Computed values

compound & space group & case & theory & remark & result & experiment \\
\hline
ZrPtS2Se2 & Pm & sheet, 2 layers & PBE+D3(BJ) & doubtful & electron affinity 4.68 eV & - \\
Zr$_2$CSi & Pmc2$_1$, No. 26 & - & GGA-PBEsol & - & lattice constant a 3.391 Å; lattice constant b 5.028 Å; lattice constant c 6.720 Å & - \\
Ge$_2$SSe & P2$_1$/m, No. 11 & ultrathin sheet, number of layers: 2 & DFT-LDA & - & electron effective mass 0.23 electron masses & - \\
Sc2In2AlGaN6 & Cm & - & GGA-PBEsol & - & mean distance from Al to its 4 nearest neighbours 1.923 Å; mean distance from Ga to its 4 nearest neighbours 1.979 Å & - \\
ScInAlGaO$_6$ & R3, No. 146 & - & HSEsol & doubtful: it includes the strain energy of another functional's geometry & energy of mixing from ScInAl2O6 and ScInGa2O6 in the R3 structure 1.201 meV/atom & - \\
scheelite-type YAsO$_4$ & - & - & r²SCAN & - & lattice constant a 5.004 Å; lattice constant c 11.21 Å & a = 4.982, c = 11.207 Å (single crystal, single-crystal X-ray diffraction) \\
HfTiZr2O8 & C222 & - & vdW-DF-cx & - & volume 13.5 Å³ per atom & - \\
VTaC$_2$ & R$\bar{3}$m, No. 166 & W$_{V}$, 25% W doping & DFT-LDA & - & density of states within about 0.4 eV of the Fermi level 0.403 states/eV per atom & - \\
W & Im-3m & (110) surface, 8.9 Å film & MEAM (force field) & - & surface energy 3.38 J/m² & W (Im-3m): mean surface energy = 2.8 J/m² (crystal-vapor) \\
Ag$_6$AlSn & Pmm2, No. 25 & neutral V$_{Sn}$, simulation box of 32 atoms & r²SCAN & - & density of states within about 0.4 eV of the Fermi level 0.307 states/eV per atom & - \\
PbI$_2$ & - & Bi$_{Pb}$ in a sheet, site fraction 1/12 & DFT-LDA & - & calculated widest gap near the Fermi level 2.166 eV; calculated gap between filled and empty levels 0.000 eV & - \\
PbSi$_2$ & P3m1, No. 156 & - & RPBE & - & density of states within about 0.2 eV of the Fermi level 0.102 states/eV per atom & - \\
Sc$_6$InN$_7$ & R$\bar{3}$m, No. 166 & neutral V$_{N}$ (site 3 of 4), simulation box of 42 atoms & GGA-PBEsol & - & mean outward shift of the defect site's first shell of neighbours 0.099 Å; largest shift of a host atom 0.102 Å & - \\
TaPO$_5$(1 0 0) surface & P4/nmm, No. 129 & thickness t = 9.7 Å & vdW-DF-cx & - & ionization energy 7.47 eV & - \\
YB$_6$ & Pm$\bar{3}$m, No. 221 & - & PBE+rVV10L & - & calculated band gap 0.00 eV & - \\
Co & Fm-3m & (001) surface, 3.5 Å film & GGA-PBE & - & mean distance to the nearest neighbour 2.371 Å; distance between the film's outermost nuclei 1.593 Å; shortest distance between two atoms 2.371 Å & - \\
SrCu$_4$As$_2$ & R$\bar{3}$m, No. 166 & neutral V$_{Sr}$, simulation box of 28 atoms & r2SCAN+rVV10 & - & density of states within about 0.4 eV of the Fermi level 0.223 states/eV per atom & - \\
InAlN$_2$ & P3m1, No. 156 & Cd$_{Al}$, site fraction 1/9 & rSCAN & doubtful: it includes the strain energy of another functional's geometry & substitution energy 4.87 eV & - \\
W$_2$Mo$_2$S$_5$Se$_3$ & P3m1, No. 156 & neutral V$_{W}$ (site 1 of 2), 36-atom cell, chemical potentials of the pure elements & DFT-LDA & doubtful: it includes the strain energy of another functional's geometry & formation energy 6.39 eV & - \\
Al2TeSe & - & sheet & GGA-PBEsol & - & calculated widest gap near the Fermi level 1.464 eV; calculated gap between filled and empty levels 1.464 eV & - \\
CaMgNi4 & F-43m & Cu substituting for Ni, 1 in 16 & GGA-PBEsol & - & density of states within about 0.4 eV of the Fermi level 0.864 states/eV per atom & - \\
Li$_8$PbO$_6$ & R$\bar{3}$, No. 148 & - & HSE06@PBE & - & calculated widest gap near the Fermi level 4.083 eV; calculated gap between filled and empty levels 4.083 eV & - \\
Ta2O5 & Cmmm & (110) surface, 3.7 Å film & optB88-vdW & - & ionization energy 7.04 eV & - \\
AuSe(0 1 0) surface & C2/m, No. 12 & thickness t = 3.7 Å & GGA-PBEsol & - & density of states within about 0.2 eV of the Fermi level 0.216 states/eV per atom & - \\
B3 AlP & - & neutral Al$_{P}$, simulation box of 32 atoms & HSEsol & - & calculated widest gap near the Fermi level 0.416 eV; calculated gap between filled and empty levels 0.000 eV; net spin moment of the cell 2 μB; largest spin moment on one atom 0.185 μB & undoped AlP (zinc blende, F-43m): band gap = 2.43 eV (298 K) \\
LiAg$_2$Ge(1 1 0) surface & Fm$\bar{3}$m, No. 225 & thickness t = 11.4 Å & DFT-LDA & doubtful: it includes the strain energy of another functional's geometry & surface energy 0.91 J/m² & - \\
AuCuSn$_8$(0 1 0) surface & C222, No. 21 & thickness t = 11.8 Å & GGA-PBE & doubtful & density of states within about 0.2 eV of the Fermi level 0.527 states/eV per atom & - \\
TaSnS$_2$Se$_2$ & P2/m, No. 10 & ultrathin sheet, number of layers: 2 & PBE+D3(BJ) & - & density of states within about 0.2 eV of the Fermi level 0.382 states/eV per atom & - \\
SnGe$_4$C & P3m1, No. 156 & neutral V$_{C}$, 24-atom cell, chemical potentials of the pure elements & DFT-LDA & - & formation energy -2.55 eV & - \\
InB$_3$P$_2$Sb$_2$ & R3m, No. 160 & Cd$_{In}$, site fraction 1/4 & rVV10 & doubtful: it includes the strain energy of another functional's geometry & substitution energy -0.11 eV & - \\
Ag$_2$CuAl$_2$(0 1 0) surface & Immm, No. 71 & thickness t = 5.9 Å & GGA-PBEsol & - & density of states within about 0.2 eV of the Fermi level 0.431 states/eV per atom & - \\
LiSrTiH6 & F-43m & Pt substituting for Ti, 1 in 4 & GGA-PBEsol & - & lattice constant a 7.530 Å; mean distance from the doped site to its 6 nearest neighbours 1.644 Å; change in volume per atom -1.447 % & - \\